Simulation summary

Crystal & Space group & Functional & Result & experimental value \\
\hline
Pb2Sn3Se6 & C2/m & r²SCAN+rVV10 & reflectance (450 nm) 47 %; reflectance (550 nm) 46 %; reflectance (633 nm) 43 %; reflectance (650 nm) 43 % & - \\
CuNiCrO4 & Imma & r²SCAN+U & resistivity times mean free path along worst axis 107 ×10⁻¹⁶ Ω m²; spin polarisation of current 100 % & - \\
Sr2CuAu2 & Immm & DFT (r2SCAN) & interband ε2 (3 eV) 5.2; interband ε2 (5 eV) 3.3 & - \\
LiTl3Sb2Se6 & C2/m & r²SCAN+rVV10 & states at the Fermi level 0.39 per eV per atom & - \\
Tm2CBrCl & P3m1 & r²SCAN+rVV10 & hole mass (in the ab plane) 1.5 m_e; hole mass (along c) 34 m_e & - \\
C49 TiSi2 & Cmcm & DFT (r2SCAN) & bulk modulus 135 GPa & TiSi2 (Fddd): bulk modulus = 148.9 GPa (single crystal, Hill average of Nakamura's measured elastic constants) \\
Nd4V5Si4O22 & P-1 & r²SCAN+U & bulk over shear modulus 2.04; longitudinal sound speed 7.23 km/s; transverse sound speed 3.94 km/s; mean sound speed 4.39 km/s; Debye temperature 577 K; minimum lattice thermal conductivity 1.6 W/(m K) & - \\
Ti2Ni9As & P4/mmm & DFT (r2SCAN) & states at the Fermi level 0.35 per eV per atom & - \\